Task: estimate the DFT (PBEsol) result for Ta8N in P42/mnm.
Answer: ρ 16.54 g/cm^3, average nearest-neighbour interatomic distance 2.409 Å, cell length a 9.551 Å, unit cell dimension c 3.217 Å and average first-shell bond length around the Ta site 2.732 Å

Q: What does DFT (LDA) give for C5H4P2O3Se2 in P-1 (at 2 GPa)?
A: The harmonic mean of the directional hole effective masses is 1.673 m0.

Task: estimate the DFT (PBEsol) result for SnO2 in I-42d.
Answer: volume per atom 22.1 Å³/atom
In experiments on SnO2 (P42/mnm), the volume is 11.92 Å³/atom (diffraction).

Task: estimate the DFT (r2SCAN) result for Ni2In-type strontium fluoride (at 6 GPa).
Answer: strong-absorption onset (α = 10 μm⁻¹) 8.470 eV, optical reflectance for 589 nm light 5.051 %, real refractive index (589 nm) 1.580, absorption index k at 589 nm 0.000, real refractive index (193 nm) 1.702 and absorption index k at 193 nm 0.000
In experiments on SrF2 (Fm-3m) at ambient pressure, the refractive index is 1.413 (single crystal, at 5000 nm).

Q: What does SevenNet-0 (machine-learned potential) give for silicon carbide (SiC) in Pnnm?
A: The volume per atom is 10.8 Å³/atom.
In the lab, SiC (R3m) shows a volume of 10.33 Å³/atom (diffraction).

Task: estimate the TASK result for TiMoMn4 in F-43m.
Answer: calculated energy gap 0.00 eV

Task: estimate the DFT (r2SCAN) result for Ta4AuC2As in P-6m2 (+0.8% biaxial strain in the (0001) plane).
Answer: total energy per atom referenced to zero strain 2.107 meV per atom and average in-plane normal stress (+ tensile, − compressive) 2.880 GPa

Task: estimate the DFT (r2SCAN) result for Sc5HfN6 in C2/m (-1% uniaxial strain along [100]).
Answer: DOS within ~0.4 eV of EF 0.121 states/eV per atom, total energy per atom referenced to zero strain 1.614 meV per atom and uniaxial stress (+ tensile, − compressive) -4.273 GPa

Q: What does DFT (PBEsol) give for Cd3Be2STe4 in Cm?
A: The lowest Γ-point phonon frequency excluding acoustic modes (imaginary reported as negative) is 29.38 cm-1.

Q: What does DFT (PBEsol) give for MnIrCoSn in F-43m?
A: The DOS within ~0.2 eV of EF is 0.272 states/eV per atom, the average band velocity magnitude at EF is 6.038 10⁵ m/s, the spin polarization near EF is 88.15 % and the largest on-site spin moment is 3.406 μB.

Task: estimate the DFT (r2SCAN) result for PuIr3B2 in P6/mmm (+1.6% biaxial strain in the (0001) plane).
Answer: DOS within ~0.2 eV of EF 0.364 states/eV per atom, spin polarization near EF 57.61 %, largest on-site spin moment 4.949 μB, total energy per atom referenced to zero strain 10.42 meV per atom and average in-plane normal stress (+ tensile, − compressive) 7.596 GPa

Task: estimate the LAK result for LaNiO3 in R-3c (remark: doubtful: it includes the strain energy of another functional's geometry).
Answer: formation enthalpy -2.57 eV atom⁻¹